[r2SCAN+rVV10] Sn3Sc4 (space group No. 220): calculated band gap = 0.00 eV
[r2SCAN+rVV10] Ag6Au7 (space group R-3m): calculated band gap = 0.00 eV
[DFT-HSE06] W5Li7O16 (space group No. 8): calculated band gap = 0.65 eV
[DFT-HSE06] ordered Ga0.75Al0.25Sb (space group No. 215): calculated band gap = 1.06 eV
[DFT-HSE06] delta′-Al3Li (space group No. 221): calculated band gap = 0.00 eV
[DFT-HSE06] LiRbSe (space group No. 129): calculated band gap = 3.29 eV
[GW (G₀W₀@r2SCAN)] wurtzite cadmium telluride (space group No. 186), start: r²SCAN: calculated band gap = 1.85 eV [expt.: CdTe (P63mc): band gap = 1.47 eV (film, UV-Vis absorption)]
[QSGW] Y2GeI2 (space group No. 166): calculated band gap = 0.78 eV
[DFT-HSE06] ordered Cd0.8Zn0.2O (space group No. 160): calculated band gap = 1.08 eV [expt.: Cd0.8Zn0.2O (alloy, Fm-3m): optical gap = 2.52 eV (film, Optical gap)]
[r2SCAN+rVV10] La4P3S (space group No. 65): calculated band gap = 0.00 eV
[G0W0 with spin-orbit coupling] Al2BiSb (space group I-42d): calculated band gap = 1.06 eV
[HSE06+D3] AgMg2AlTe4 (space group I-42m): calculated band gap = 2.86 eV